Calculated properties

Q: What does an optimally tuned hybrid (PBE-based) give for LaCuS2 in P21/c?
A: The tuned share of exact exchange at short range is 24.4 % and the spread of the Wannier function that it's tuned on is 0.77 Å².

Q: What does hybrid DFT (HSE06) give for Bi3IrI2 in C2/m?
A: The theoretical band gap is 0.0 eV.

Q: What does DFT (r2SCAN) give for Bi2CoLa6 in P2_1/c, #14?
A: The density is 7.08 g/cm³, the cohesive energy is 4.25 eV/atom and the states at Fermi level is 0.781 per eV per atom.

Task: estimate the DFT (r2SCAN) result for BeCo6Re6 in R-3m, #166.
Answer: net moment 0.8 μB per atom

Task: estimate the DFT (r2SCAN) result for HgTlF3 in Cmcm, #63.
Answer: volume 18 Å³ per atom

When TiCu2Rb2S4 (P42/mcm) is measured, the band gap is 2.19 eV (optical absorption).
Q: What does DFT-PBE give for TiCu2Rb2S4 in P4_2/mcm, #132?
A: The theoretical band gap is 1.6 eV.

Task: estimate the DFT (r2SCAN) result for AgTiP2O8 in C2/m, #12.
Answer: volume 12 Å³ per atom

Task: estimate the r²SCAN+rVV10 result for ZnNdSb2 in P4/nmm, #129.
Answer: energy given off on taking up N2 0.89 eV per molecule

Q: What does r²SCAN+rVV10 give for CaC8O in Pmmm, #47?
A: The volume is 12 Å³ per atom.

Q: What does DFT (r2SCAN) give for LuLi3Sb2 in P-3m1, #164?
A: The shear modulus is 37.6 GPa and the Young's modulus is 89 GPa.

Experimentally, SnMg2S4 (orthorhombic, Pnma) has a band gap of 2.05 eV (approximate).
Q: What does DFT (r2SCAN) give for SnMg2S4 in I-42m, #121?
A: The theoretical band gap is 3.0 eV.

Task: estimate the DFT (r2SCAN) result for RhCoEu2N2 in Pmmm, #47.
Answer: largest atomic moment 6.53 μB, magnetisation 1.36 T and size of the spin polarisation at Fermi level 81 %